HSEsol gives Va_Se^× (next to 1 Bi and 5 Sb) in a sheet of BiSb3Se2Te4 (20-atom simulation cell) (remark: doubtful) a calculated largest Eg near the Fermi energy of 0.523 eV.
DFT (LDA) gives Va_F^× (site 4 of 4) in tetragonal CsAs4F13 (I-4) (36-atom supercell, referenced to the pure elements) (remark: doubtful: it includes the strain energy of another functional's geometry) a defect formation energy of 4.79 eV.
DFT-PBEsol gives Ge_In in rhombohedral InAlO3 (R32) (1 of 8 replaced) a substitutional energy of 1.35 eV.
DFT-PBE gives monoclinic YSc5N6 (C2/m) a wavenumber of the lowest-lying optical phonon at the Brillouin zone centre (negative if imaginary) of 160.3 cm-1.
DFT-PBEsol predicts that the (010) surface of SnGeSi4 (Imm2) (4.0 Å film, hydrogen-capped) has a surface formation energy with respect to the bulk and H2 molecules of 0.224 J m⁻².
MACE-MPA-0 (machine-learned potential) gives tetragonal Fe2CoNi (I-4m2) a cell volume per atom of 11.5 Å^3/atom.
DFT-PBE gives N_O in cubic niobium monoxide (Pm-3m) (1 of 12 replaced) (remark: doubtful: it includes the strain energy of another functional's geometry) a substitutional energy of 1.85 eV.
DFT-PBE predicts that the (0001) surface plane of D019 WCo3 (4.1-Å-thick slab) has a density of states within about 0.2 eV of the Fermi energy of 1.143 states/eV per atom, a degree of spin polarisation around EF of -68.71 % and a maximum spin magnetic moment on a single atom of 0.811 μ_B.
DFT-PBEsol gives the (001) surface plane of rock-salt indium phosphide (10.9-Å-thick slab) a γ_surf of 0.45 J m⁻². When InP (F-43m) is measured, the surface energy is 0.86 J/m² (single crystal, (110) face, indentation bend fracture).
DFT-PBE gives the (10-10) surface plane of hexagonal Ge3Si (P63mc) (H-terminated 7.0 Å slab) an electron affinity (EA) of 3.57 eV.
PW91 gives monoclinic TiTaSi4 (C2) a density of states within about 0.4 eV of the Fermi energy of 0.399 states/eV per atom.
DFT-PBEsol predicts that the (010) surface plane of ZrGa2-type TiAl2 (18.2-Å-thick slab) has a work function φ of 4.29 eV.
DFT (LDA) gives monoclinic AlInGa6As8 (Pm) a conduction-band effective mass of 0.03 m₀.
DFT (LDA) gives a sheet of C (Fmmm) (3 layers) a work function φ of 4.53 eV. In experiments on C (graphene, P63/mmc), the work function is 4.5 eV (monolayer, UPS).
PET-OMat-S (machine-learned potential) predicts that orthorhombic YThP4 (Pmn21) has an ω_max(Γ) of the simulation cell of 316.7 cm-1.
DFT-r2SCAN gives As_Si (site 3 of 4) in monoclinic ZrPt3Si4 (Pm) (1 of 16 replaced) a length of lattice vector a of 5.693 angstrom, a b lattice parameter of 3.666 angstrom, a unit cell dimension c of 6.285 angstrom, a doped-site bond distance d_avg, averaged over the 8 nearest neighbours of 2.769 angstrom and a volume change per atom of 0.987 %.
DFT-PBEsol gives the (11-20) surface plane of trigonal lithium aluminum disulfide (P3m1) (9.4-Å-thick slab) an electron affinity (EA) of 3.75 eV.
optB88-vdW gives the (10-10) surface plane of 2H-silicon carbide (P63mc) (H-terminated 8.0 Å slab) (remark: doubtful: it includes the strain energy of another functional's geometry) a surface formation energy with respect to the bulk and H2 molecules of 0.087 J m⁻².
HSE06@PBE gives the (11-20) surface of SnGe2SeTe2 (P3m1) (8.4 Å film) an ionization energy of 4.74 eV.
DFT (LDA) predicts that WAsBr (P63mc) (remark: doubtful: it includes the strain energy of another functional's geometry) has a formation energy of -0.16 eV/atom.
SevenNet-0 (machine-learned potential) predicts that Va_Al^× in tetragonal thallium tetrafluoroaluminate (I4/mcm) (24-atom supercell, referenced to the pure elements) has a defect formation energy of 12.78 eV.
HSE06@PBE predicts that a neutral F interstitial in GeSiO4 (P21) (24-atom cell) has a calculated largest Eg near the Fermi energy of 3.168 eV, a calculated HOMO-LUMO gap of 2.544 eV, a total magnetic moment per cell of 1 μ_B and a maximum spin magnetic moment on a single atom of 0.375 μ_B.
PBE+D3(BJ) predicts that a 2D slab of rhombohedral YScCl6 (R3) (1-layer slab) has a formation energy of -2.31 eV/atom.
DFT-PBE gives orthorhombic Na2AuSb (Cmcm) a formation energy of -0.46 eV/atom.